{"compound": "Al4SbAs3", "space_group": "P-43m, #215", "system": "under biaxial strain of +2.25% in the (001) plane", "method": "PBE0", "computed band gap [eV]": 1.9}
{"compound": "MoS2", "system": "sheet, +1% uniaxial strain along a shortest lattice vector", "method": "PBE+SOC", "computed band gap [eV]": 1.5}
{"compound": "wurtzite AlSb", "method": "GW (G₀W₀@PBE)", "computed band gap [eV]": 1.5, "observed": "AlSb (phase not stated): band gap 1.6 eV (indirect, conduction minimum at X)"}
{"compound": "BaCaRuO4", "space_group": "I4mm, #107", "system": "under biaxial strain of -2% in the (001) plane", "method": "DFT (PBEsol)", "computed band gap [eV]": 0.0}
{"compound": "Ga5P3As2", "space_group": "I-4m2, #119", "method": "PBEsol+D3(BJ)", "computed band gap [eV]": 1.3, "observed": "GaAs0.4P0.6 (alloy, F-43m): band gap 2.1 eV (300 K)"}
{"compound": "CsLiPb2Cl6", "space_group": "P4/mmm, #123", "system": "at 6 gigapascals", "method": "HSE06@PBE", "computed band gap [eV]": 2.5}
{"compound": "NaNbN2", "space_group": "R-3m, #166", "system": "uniaxial strain ∥ [1-100]: +1%", "method": "PBE0@PBE", "computed band gap [eV]": 2.7}
{"compound": "ScGa2AlO6", "space_group": "R3", "method": "revPBE", "computed band gap [eV]": 3.5}